formula; symmetry; case; functional; calculated minimum vertical band gap [eV]; measured
YSc4GaN6; P4mm; at 3 GPa; hybrid DFT (HSE06); 0.967; -
WMoS₂Se₂; P3m1; -1% strain applied along the [112̄0] axis; GFN1-xTB (tight binding); 1.322; WMoS2Se2 (alloy, P63/mmc): optical gap 1.74 eV (nanostructure, UV-Vis absorbance)
Cd₅HgS₂Se₄; P3m1; (0001) biaxial strain, ε = +2.4%; DFT (r2SCAN); 0.629; -
tetragonal strontium carbide; -; +3% strain applied along the [001] axis; DFT-PBE; 2.438; -
GaAl₂AsSb₂; Pm; +0.75% [010]/[100] shear strain; SCAN; 0.590; -
MgZnSSe; R3m; -; GLLB-SC; 3.420; -
Ge3Si5; R3m; -; DFT-PBE; 0.928; -
SiGe; Cm; -; GFN1-xTB (tight binding); 0.705; -
Sn₂CO₆; C2; -; GW (G0W0@PBE); 3.462; -
tetragonal potassium niobate; -; -; DFT-PBE; 2.457; -
AlI3; -; sheet; hybrid DFT (HSE06); 3.398; -
tetragonal silver niobate; -; (001) plane strained biaxially by +2%, remaining dimensions unchanged; DFT-PBEsol; 0.969; unstrained AgNbO3 (Pbcm): band gap 2.8 eV (polycrystal, UV-vis absorption)